Simulation summary

When tetragonal Co3Ni2Be4P (#99) is calculated with r2SCAN, the volume is 9 Å³/atom.

When triclinic C6H16P2O4 (#2) is calculated with r2SCAN+rVV10, the volume is 9 Å³/atom. Experiment gives it a volume of 9.21 Å³/atom (294 K, diffraction).

We ran r2SCAN on rhombohedral Zr2Co3Os (#166) and found that its volume is 15 Å³/atom.

When monoclinic H4S3Br2 (#5) is calculated with rev-vdW-DF2, the volume is 20 Å³/atom.

When orthorhombic vanadium dioxyfluoride (VO2F) (#63) is calculated with r2SCAN, the volume is 12 Å³/atom.

When cubic NiOsAl2 (#225) is calculated with r2SCAN, the volume is 13 Å³/atom.

When Li2Mg5Ge3 (P3m1) is calculated with r2SCAN, the volume is 19 Å³/atom.

We ran r2SCAN on Li17PO7 (I4mm) and found that its volume is 9 Å³/atom.

When monoclinic Na5Rh2RuO8 (#12) is calculated with r2SCAN, the volume is 11 Å³/atom.

We ran PBE on RbSbF6 (I41) and found that its volume is 36 Å³/atom.

When orthorhombic Cs2HfTe3 (#46) is calculated with PBE, the volume is 43 Å³/atom.

We ran r2SCAN+rVV10 on Na4OCl2 (I4/mmm) and found that its volume is 19 Å³/atom.